Simulation summary

rocksalt PbSe in Fm-3m, (0 0 1) slab, 15.3 Å film by DFT-PBEsol → calculated smallest direct gap 0.590 eV [experiment: bulk PbSe (rocksalt, Fm-3m): smallest direct gap = 0.29 eV (300 K, direct)]
In3PAsSb in Imm2, (0 1 0) slab, 6.5 Å film by DFT-PBEsol (remark: doubtful: the gap is so narrow that the bands may be crossed or inverted) → calculated smallest direct gap 0.654 eV
GeSSe in P3m1, sheet, 3 layers by r²SCAN+D3(BJ) (remark: doubtful: the gap is so narrow that the bands may be crossed or inverted) → calculated smallest direct gap 0.655 eV
Zn5Se4Te in R3m, (11-20) slab, 4.0 Å film by DFT (LDA) → calculated smallest direct gap 2.355 eV
Pb2ZrTiO6 in Amm2, (0 1 0) slab, 16.0 Å film by HSEsol → calculated smallest direct gap 3.418 eV
WMoO6 in Pm by DFT-r2SCAN → calculated smallest direct gap 2.677 eV
orthorhombic GeS in Pnma, sheet, 1 layer by DFT-HSE06 → calculated smallest direct gap 2.533 eV [experiment: bulk GeS (Pnma): smallest direct gap = 1.59 eV (single crystal, 295 K, photoreflectance)]
low cristobalite (SiO2), (1 0 0) slab, 5.1 Å film by GLLB-SC → calculated smallest direct gap 10.15 eV [experiment: bulk SiO2 (P42/mnm): optical gap = 8.75 eV (single crystal, 290 K, optical absorption threshold)]
Na2CdSnSe4 in C2/m, (010) surface, 4.0 Å film by PBE0@PBE → calculated smallest direct gap 3.649 eV
Mg2BeCd2Te5 in R3m, (11-20) slab, 6.8 Å film by r²SCAN+rVV10 → calculated smallest direct gap 2.218 eV
CdZn4SSe4 in Imm2 by DFT-PBEsol → calculated smallest direct gap 1.151 eV
chalcopyrite CuInSe2 in I-42d, (1 1 0) slab, 6.2 Å film by HSEsol → calculated smallest direct gap 1.831 eV [experiment: bulk CuInSe2 (chalcopyrite, I-42d): band gap = 1.04 eV]
InN, slab model of the (11-20) surface, about 7 Å thick, with Al for the outermost In by RPBE → calculated smallest direct gap 1.102 eV
BiBr3 in C2/m by PBEsol+D3(BJ) → calculated smallest direct gap 2.611 eV
Ag2ClBr in R-3m by HSE06@PBE → calculated smallest direct gap 2.052 eV
Rb2S3 in Cmc2_1 by HSE06@PBE → calculated smallest direct gap 2.421 eV
HgTe, (110) film, about 12 Å thick, with Se for the outermost Te by HSE06@PBE → calculated smallest direct gap 0.718 eV
YScN2, slab model of the (110) surface, about 10 Å thick ({100} on the underlying cubic axes), with Ga for the outermost Y by DFT-PBE → calculated smallest direct gap 0.262 eV
RbAuO in I4/mmm, (110) surface, 7.0 Å film by HSE06@PBE → calculated smallest direct gap 2.913 eV
B1 LuN, (0 0 1) slab, 14.3 Å film by DFT-HSE06 → calculated smallest direct gap 1.175 eV [experiment: bulk LuN (Fm-3m): smallest direct gap = 1.55 eV (optical absorption edge)]
Cd2Zn3S5 in R3m, (11-20) surface, 6.0 Å film by rev-vdW-DF2 → calculated smallest direct gap 2.058 eV
In2AlP2As in P3m1, (11-20) surface, 8.3 Å film by PBE0@PBE → calculated smallest direct gap 2.691 eV
Si3GeSn2 in I-4m2, (100) surface, 8.3 Å film, hydrogen-capped by HSEsol → calculated smallest direct gap 1.489 eV
PbSnSe2 in R-3m, (11-20) surface, 4.3 Å film by HSE03 → calculated smallest direct gap 1.791 eV